Calculated properties

Within r2SCAN+rVV10, In4Te3 in Pnnm is found to have a calculated bandgap energy of 0.3 eV. In the lab, it shows a band gap of 0.46 eV.
Within r2SCAN, tetragonal TlInSe2 in I4/mcm, #140 is found to have a rigidity modulus of 14 GPa and an elastic modulus of 36 GPa.
the monoclinic NaCuS2(10-1) surface in C2/m, #12 was studied in r2SCAN, where its E_vac − EF equals 5.5 eV.
Within HSE06, monoclinic SrCa2(O2)3 in C2/c, #15 is found to have a calculated minimum direct energy gap of 5.69 eV and a calculated fundamental gap including spin–orbit effects of 5.11 eV.
the orthorhombic Ca2BiVO6(110) surface in Cmc2_1, #36 was studied in r2SCAN, where its E_surf equals 0.7 J/m^2.
tetragonal LiPrSiO4 in I-4, #82 was studied in r2SCAN, where its crystal density equals 4.72 g/cc and its decomposition energy ΔEd (compound minus competing phases) equals 37 meV/atom.
hexagonal Cs2O in P6_3/mmc, #194 was studied in HSE06+D3, where its volume equals 30 A^3/atom. In experiments on Cs2O (R-3m), the volume is 33.10 Å³/atom (diffraction).
Within r2SCAN+rVV10, rhombohedral LiMo3Re3Te8 in R3, #146 is found to have a magnetic moment of 0.0 μB per atom.
Within HSE06, orthorhombic RuAlSb in Cmce, #64 is found to have a calculated bandgap energy of 0.0 eV.
Within r2SCAN, the hexagonal Y2Th3Sn3(0001) surface in P6_3/mcm, #193 (remark: on (0001), next to Y) is found to have a DFT-r2SCAN reaction barrier for CH4 dissociation starting from the free molecule and clean surface of 0.48 eV, an activation barrier Ea for CH4(ads) dissociation calculated with the r2SCAN functional of 0.79 eV and a transition-state energy ETS for dissociative adsorption of CH4 (r²SCAN) of 0.48 eV.
A neutral O vacancy in KNbTeO6 in Ima2 (O-rich) was studied in HSE06, where its ΔEf equals 2.1 eV.
Within r2SCAN, Pb2ScZr4N4 in P-3m1 (no spin) is found to have a ΔEf of -1.5 eV atom⁻¹.
Within DD-r2SCANH, Li4Mg3O5 in R-3m is found to have a lowest direct band-to-band transition energy minus band gap in DD-r2SCANH of 0.00 eV.
the trigonal MnCoAs2(10-10) surface in P-3m1, #164 (slab: large) was studied in RPBE, where its RPBE adsorption energy of H equals -0.21 eV, its RPBE adsorption energy of S equals -0.43 eV and its hydrogen adsorption energy minus sulfur adsorption energy calculated with the RPBE functional equals 0.22 eV.
the tetragonal PbTiO3(001) surface was studied in r2SCAN, where its E_surf equals 0.7 J/m^2.
the 2H-NbTe2(0001) surface in P6_3/mmc, #194 was studied in r2SCAN+rVV10, where its E_vac − EF equals 5.2 eV.
Within the study of a defect (r2SCAN, along one configuration coordinate), a substitutional silver impurity at the zinc site (Ag_Zn) in monoclinic Zn2AlVN4 in Pc, #7 is found to have a full width at half height of the defect luminescence band at 300 K of 0.37 eV and a Huang–Rhys parameter S of the defect center of 3.8.
cubic Y4AlSe3 in Pm-3m, #221 was studied in r2SCAN, where its volume equals 25 A^3/atom.
tetragonal ScOI in P4/m, #83 was studied in HSE06, where its ΔEf equals -2.6 eV atom⁻¹.
monoclinic Mg14SnTe16 in Cm, #8 was studied in r2SCAN+rVV10, where its crystal density equals 3.96 g/cc, its decomposition energy ΔEd (compound minus competing phases) equals 45 meV/atom and its cohesive energy per atom equals 3.13 eV atom⁻¹.
Within r2SCAN+rVV10, tetragonal NaTeOF5 in P4/n, #85 is found to have a ΔEf of -2.2 eV atom⁻¹.
Within r2SCAN, hexagonal MgNb3O6 in P6_322, #182 is found to have a crystal density of 5.62 g/cc, a decomposition energy ΔEd (compound minus competing phases) of 56 meV/atom, a cohesive energy per atom of 6.51 eV atom⁻¹ and a DOS(EF) of 0.23 per eV per atom.
Sr3ThAl8 in Pmma was studied in r2SCAN, where its B0 equals 55 GPa.
ScMnB4 in Pbam was studied in r2SCAN, where its volume equals 9 A^3/atom.
K2Nb3Se6 in P63/mcm was studied in r2SCAN, where its magnetic moment equals 0.0 μB per atom.
Within r2SCAN+U, trigonal Lu2MoO6 in P321, #150 is found to have a volume of 13 A^3/atom.
orthorhombic ZrWMo in Imma, #74 was studied in r2SCAN, where its crystal density equals 11.17 g/cc, its decomposition energy ΔEd (compound minus competing phases) equals 4 meV/atom, its cohesive energy per atom equals 6.56 eV atom⁻¹ and its DOS(EF) equals 0.46 per eV per atom.
Within HSE06, orthorhombic YCdScTe4 in Imma, #74 is found to have a calculated bandgap energy of 0.6 eV.
Within HSE06, tetragonal RbKSn2 in I4_1/acd, #142 is found to have a calculated minimum direct energy gap of 1.32 eV and a calculated fundamental gap including spin–orbit effects of 1.29 eV.
Within r2SCAN+rVV10, ordered inverse spinel Mg2SnO4 in P4_122, #91 is found to have a rigidity modulus of 75 GPa and an elastic modulus of 193 GPa.
tetragonal InO in I4/mmm, #139 was studied in the study of doping limits (r2SCAN, against HSE06's band edges), where its E_CBM − E_pin for n-type doping equals -1.48 eV and its p-type pinning energy relative to the VBM equals 0.67 eV.
Within the learned potential PET-OMATPES, at its own relaxed structure and not DFT's, YCo3Al2 in P6/mmm is found to have a MLIP-relaxed volume of 14.54 A^3/atom, a formation energy from a machine learning potential at its own optimized geometries of -0.323 eV atom⁻¹ and a ΔE_MLIP vs. competing phases (all phases MLIP-relaxed) of 104 meV/atom.